hcp Hf (P6₃/mmc) / rev-vdW-DF2 / average DOS within approximately ±0.2 eV of the Fermi level 0.772 states/eV per atom / mean magnitude of the group velocity on the Fermi surface 3.879 10⁵ m/s
merenskyite (PdTe₂), ε_[112̄0] = -1.5%, uniaxial / DFT (PBEsol) / strain averaged over the two transverse directions 0.564 %
rock-salt NaCl (Fm-3m) / WC / atomic volume 22.4 Å^3/atom [measured: volume = 22.43 Å³/atom (diffraction)]
ordered BeTe₀.₇₅Se₀.₂₅ (P4̄3m) / DFT (PBEsol) / atomic volume 20.7 Å^3/atom
ordered Li₂Se₀.₂₅S₀.₇₅ (Pm3̄m) / r2SCAN+rVV10 / harmonic mean of the directional hole effective masses 0.698 m₀
AlMo3 (P4/mmm) / DFT (PBE) / polycrystalline shear modulus in the Voigt-Reuss-Hill approximation 75.67 GPa / polycrystalline Young's modulus (Hill) 202.9 GPa / c11 283.0 GPa / c12 170.0 GPa / c13 174.2 GPa / c33 307.2 GPa
Ta (Im-3m), +0.5% biaxial strain in the (001) plane / DFT (PBEsol) / atomic volume 17.7 Å^3/atom [measured: unstrained Ta (Im-3m): volume = 18.06 Å³/atom (diffraction)]
antifluorite Rb₂Se (Fm3̄m) / GLLB-SC / harmonic mean of the directional hole effective masses 3.167 m₀